{"formula": "gray tin (Sn)", "xc": "rev-vdW-DF2", "ν_VRH": 0.276, "calculated Vickers hardness (empirical relation) [GPa]": 3.024, "polycrystalline longitudinal sound velocity [km/s]": 3.443, "polycrystalline shear wave velocity [km/s]": 1.915, "θ_D from elastic constants [K]": 192.1, "observed": "Debye temperature = 210 K (gray, calorimetric, low-temperature limit); Sn (I41/amd): Poisson's ratio = 0.33 (293 K, annealed), Vickers hardness = 5 kgf/mm², transverse speed of sound = 1.7 km/s (approximate); Sn (white, I41/amd): longitudinal speed of sound = 3.3 km/s (298 K)"}
{"formula": "pyrochlore AgTaO3", "sg": "Fd-3m", "xc": "DFT-PBE", "ν_VRH": 0.299, "polycrystalline longitudinal sound velocity [km/s]": 5.185, "polycrystalline shear wave velocity [km/s]": 2.777, "θ_D from elastic constants [K]": 377.9}
{"formula": "ordered Ba0.5Sr0.5TiO3", "sg": "No. 225", "xc": "DFT (LDA)", "ν_VRH": 0.239, "polycrystalline longitudinal sound velocity [km/s]": 7.918, "polycrystalline shear wave velocity [km/s]": 4.638, "θ_D from elastic constants [K]": 670.6}
{"formula": "cubic diamond (C)", "xc": "DFT (LDA)", "ν_VRH": 0.074, "calculated Vickers hardness (empirical relation) [GPa]": 83.15, "polycrystalline longitudinal sound velocity [km/s]": 18.20, "polycrystalline shear wave velocity [km/s]": 12.34, "θ_D from elastic constants [K]": 2268, "observed": "Poisson's ratio = 0.069 (isotropic average of measured elastic constants), Knoop hardness = 7000 kgf/mm² (diamond, 298 K), longitudinal speed of sound = 18.21 km/s (diamond, derived from measured elastic constants), transverse speed of sound = 12.8 km/s (diamond), Debye temperature = 2240 K (diamond, from elastic constants)"}
{"formula": "Cr3InN", "sg": "No. 221", "xc": "DFT-PBEsol", "ν_VRH": 0.280, "polycrystalline longitudinal sound velocity [km/s]": 7.096, "polycrystalline shear wave velocity [km/s]": 3.920, "θ_D from elastic constants [K]": 574.4}
{"formula": "CsSrI3", "sg": "No. 221", "xc": "DFT-PBEsol", "ν_VRH": 0.307, "polycrystalline longitudinal sound velocity [km/s]": 2.446, "polycrystalline shear wave velocity [km/s]": 1.292, "θ_D from elastic constants [K]": 116.2}
{"formula": "alpha-Ti3Au", "xc": "DFT-r2SCAN", "ν_VRH": 0.423, "polycrystalline longitudinal sound velocity [km/s]": 4.546, "polycrystalline shear wave velocity [km/s]": 1.665, "θ_D from elastic constants [K]": 220.4}
{"formula": "FeSi-type OsSi", "sg": "No. 198", "xc": "DFT-r2SCAN", "ν_VRH": 0.332}